DFT results

## WSiC₂ (P6₃mc)
PBEsol results
lattice constant a: 3.089 Å
lattice constant c: 11.19 Å

## Cs₂CdSe₂O₆ (R-3m)
PBEsol results
lattice constant a: 5.826 Å
lattice constant c: 20.70 Å
density: 5.176 g/cm³
mean distance to the nearest neighbour: 2.045 Å
mean distance from Se to its 3 nearest neighbours: 1.722 Å
lab value: a = 5.825, c = 20.801 Å (298 K, diffraction)

## Nb6AsP5 (C2)
PBE results
lattice constant a: 4.764 Å
lattice constant b: 11.48 Å
lattice constant c: 7.519 Å
β of the conventional cell: 108.2 °

## YSc₇N₈ (R-3m), oxygen at the nitrogen position (O(N)) (site 4 of 4), 4.17% O-doped
PBE results
lattice constant a: 3.228 Å
lattice constant c: 63.25 Å
mean distance from the doped site to its 6 nearest neighbours: 2.360 Å
change in volume per atom: -0.253 %

## MoPtTe₄ (P-6m2), scandium at the molybdenum position (Sc(Mo)), 1-in-4 replacement
rVV10 results
lattice constant a: 3.817 Å
lattice constant c: 13.00 Å
mean distance from the doped site to its 6 nearest neighbours: 2.888 Å
change in volume per atom: 1.379 %

## Mg₂Hg (Pnma)
PBEsol results
lattice constant a: 6.079 Å
lattice constant b: 4.647 Å
lattice constant c: 8.783 Å
lab value: a = 6.219, b = 4.617, c = 8.799 Å (diffraction, on the paper's own axes)

## TaGa₂Al, (100)-oriented film, around 8 Å in thickness
PBEsol results
lattice constant a: 3.797 Å
lattice constant b: 8.640 Å
mean distance to the nearest neighbour: 2.672 Å
height between the outermost atoms: 5.963 Å

## ordered AlAs₀.₂₅Sb₀.₇₅ (R3m), sulfur at the antimony position (S(Sb)) (site 3 of 3), biaxial ε∥ = +3% in (0001) ({111} in cubic indices), 1/12 substitution
PBEsol results
lattice constant a: 4.399 Å
lattice constant c: 40.53 Å
mean distance from the doped site to its 4 nearest neighbours: 2.543 Å
change in volume per atom: -1.530 %

## BaCoFeAs₂ (I-4m2)
PBEsol results
lattice constant a: 3.860 Å
lattice constant c: 12.71 Å
density: 7.049 g/cm³
mean distance to the nearest neighbour: 2.504 Å
shortest distance between two atoms: 2.294 Å

## BeZn4Se5 (I-4m2)
PBE results
lattice constant a: 3.966 Å
lattice constant c: 28.33 Å
density: 4.959 g/cm³
mean distance to the nearest neighbour: 2.421 Å
shortest distance between two atoms: 2.313 Å

## SrCu5 (P6/mmm), under +3% of biaxial strain in the (0001) plane
PBE results
lattice constant a: 5.464 Å
lattice constant c: 3.924 Å
lab value: unstrained SrCu5 (P6/mmm): a = 5.261, c = 4.058 Å (diffraction)

## GaAl2PAs2 (Pm), Ge substituting for P (next to 3 Al and 1 Ga), 1 in 4
PBE results
lattice constant a: 6.907 Å
lattice constant b: 4.033 Å
lattice constant c: 9.901 Å
mean distance from the doped site to its 4 nearest neighbours: 2.474 Å
change in volume per atom: 1.468 %